Computed values

compound; space group; observed; theory; V/N [Å³ per atom]
Ga4PAs2Bi; P-4m2; -; PBEsol; 24.0
Ti2NbWCu2; P4mm; -; PBEsol; 14.7
KB2PO6; P-1; -; SevenNet-0 (machine-learned potential); 10.9
Sr2CdO3; Immm; -; mBEEF; 16.8
TlZnCl3; C2/m; -; PET-MAD-S 1.6 (machine-learned potential); 28.0
Y3AsP2O12; C222; -; HSE06; 21.1
gamma-CsPbI3; Pnma; volume = 47.46 Å³/atom (295 K, diffraction); PBEsol; 43.8
Sr2SnSb2; Cmc2_1; -; HSE06; 34.7
Ta3Sn; Pm-3n; volume = 18.36 Å³/atom (diffraction); r²SCAN-L; 18.7
Sc4MoWO12; Amm2; -; PET-OMAD-S (machine-learned potential); 12.0
Y2Pt6P; R-3m; -; r2SCAN; 17.4
InGaS2Se; Cm; -; PBEsol; 24.3